With DFT (PBEsol), we obtain for cubic strontium tin oxide (+2% axial strain in the [001] direction) a mean electronic relative permittivity of 4.612 and a long-wavelength refractive index (mean over directions) of 2.147. Calculations on hexagonal ordered W0.5Mo0.5Se2 in P-6m2, no. 187 (biaxially strained by +1.5% in the (0001) plane, cell otherwise fixed) with PBE+D3(BJ) (remark: doubtful) yield a mean electronic relative permittivity of 13.73 and a long-wavelength refractive index (mean over directions) of 3.705. With DFT (PBE), we obtain for orthorhombic AlGaInP3 in Imm2, no. 44 (biaxially strained by +2% in the (001) plane, cell otherwise fixed) (remark: doubtful) a mean electronic relative permittivity of 10.40 and a long-wavelength refractive index (mean over directions) of 3.224. With DFT (PBEsol), we obtain for orthorhombic AlAsInP in Pmm2, no. 25 (+1% axial strain in the [001] direction) (remark: doubtful) a mean electronic relative permittivity of 10.69 and a long-wavelength refractive index (mean over directions) of 3.269. Calculations on trigonal Na6OS5 in P31m, no. 157 (biaxially strained by -1.5% in the (0001) plane, cell otherwise fixed) with DFT (PBE) yield a mean electronic relative permittivity of 3.661 and a long-wavelength refractive index (mean over directions) of 1.913. With DFT (PBEsol), we obtain for orthorhombic GeHfO4 in Cmmm, no. 65 a mean electronic relative permittivity of 4.724. Calculations on wurtzite AlP in P63mc with DFT (r2SCAN) yield a mean electronic relative permittivity of 7.376. In experiments on AlP (F-43m), the electronic permittivity is 7.54. Calculations on tetragonal AlAs2B in P-4m2, no. 115 with DFT (PBEsol) (remark: doubtful) yield a mean electronic relative permittivity of 11.66 and a long-wavelength refractive index (mean over directions) of 3.414. With DFT (PBEsol), we obtain for orthorhombic AsClGaLi in I2_12_12_1, no. 24 (remark: doubtful) a mean electronic relative permittivity of 6.408. With DFT (LDA), we obtain for CdZnS2 in P-4m2 (+2% uniaxial strain along [110], other dimensions held) (remark: doubtful) a mean electronic relative permittivity of 6.393 and a long-wavelength refractive index (mean over directions) of 2.528. Calculations on ZnCdTe2 in P-4m2 with DFT (PBE) (remark: doubtful) yield a mean electronic relative permittivity of 9.613 and a long-wavelength refractive index (mean over directions) of 3.100. With DFT (PBE), we obtain for N-phase sodium metaniobate a mean electronic relative permittivity of 5.142, a long-wavelength refractive index (mean over directions) of 2.268 and a birefringence (extraordinary less ordinary index) of -0.094. Calculations on ZnSnO3 in R3c (+2% biaxial strain in the (0001) plane) with DFT (PBE) (remark: doubtful) yield a mean electronic relative permittivity of 5.308 and a long-wavelength refractive index (mean over directions) of 2.304. Calculations on hexagonal SeTeW in P-6m2, no. 187 with PBE+D3(BJ) (remark: doubtful) yield a mean electronic relative permittivity of 15.57 and a long-wavelength refractive index (mean over directions) of 3.946. Calculations on orthorhombic titanium(IV) oxide in Pbcn, no. 60 (using the GeO2 cell parameters) with DFT (LDA) yield a mean electronic relative permittivity of 7.484 and a long-wavelength refractive index (mean over directions) of 2.736. When unstrained TiO2 (anatase, I41/amd) is measured, the refractive index is 2.55 (in air). When unstrained TiO2 (rutile, P42/mnm) is measured, the electronic permittivity is 7.37 (weighted mean over directions). Calculations on RbCl in Pm-3m (+1% biaxial strain in the (110) plane, other dimensions held) with DFT (PBE) yield a mean electronic relative permittivity of 2.671. Experiment gives unstrained RbCl (rock-salt, Fm-3m) an electronic permittivity of 2.19 (square of optical refractive index). Calculations on Tl2ClI in Amm2 with DFT (PBEsol) yield a mean electronic relative permittivity of 6.483 and a long-wavelength refractive index (mean over directions) of 2.546. Calculations on alpha-cristobalite silicon(IV) oxide in P4_12_12, no. 92 (biaxial ε_∥ = +1.5%, (001) plane) with DFT (LDA) yield a mean electronic relative permittivity of 2.225, a long-wavelength refractive index (mean over directions) of 1.492 and a birefringence (extraordinary less ordinary index) of -0.006. Measurements on unstrained SiO2 (P41212) find an electronic permittivity of 2.2 (along c). Measurements on unstrained SiO2 (low-temperature cristobalite, P41212) find a refractive index of 1.485 (at 589 nm, mean index). Measurements on unstrained SiO2 (α-cristobalite, P41212) find a size of the birefringence of 0.003 (at 589 nm, approximate value). With PBE+D4, we obtain for cubic Cl8Li6Mg in Fm-3m, no. 225 a mean electronic relative permittivity of 3.024, a long-wavelength refractive index (mean over directions) of 1.739 and a birefringence (extraordinary less ordinary index) of 0.000. With DFT (PBE), we obtain for 3C-gallium monophosphide a mean electronic relative permittivity of 10.70, a long-wavelength refractive index (mean over directions) of 3.271 and a birefringence (extraordinary less ordinary index) of 0.000. In the lab, GaP (F-43m) shows an electronic permittivity of 8.8 (cubic) and a refractive index of 3.45 (300 K). With PBE+D3(BJ), we obtain for hexagonal ordered W0.25Mo0.75Se2 in P-6m2, no. 187 (remark: doubtful: the result may have an error that comes from the set-up or the analysis) a mean electronic relative permittivity of 13.99. Calculations on AgCl in F-43m with DFT (PBE) (remark: doubtful) yield a mean electronic relative permittivity of 3.763 and a long-wavelength refractive index (mean over directions) of 1.940. Measurements on AgCl (Fm-3m) find an electronic permittivity of 4 (square of refractive index). Measurements on AgCl (chlorargyrite, Fm-3m) find a refractive index of 2.071 (at 589 nm). Calculations on CuBr-IV in P4/nmm with PBE+D3(BJ) (remark: doubtful) yield a mean electronic relative permittivity of 5.633 and a long-wavelength refractive index (mean over directions) of 2.373. As measured, CuBr (F-43m) has an electronic permittivity of 4 and a refractive index of 2.16 (at 535 nm). With DFT (PBE), we obtain for rhombohedral ClCu3S3Te in R3m, no. 160 (biaxial ε_∥ = -2.4%, (10-10) plane) (remark: doubtful) a mean electronic relative permittivity of 10.48 and a long-wavelength refractive index (mean over directions) of 3.238.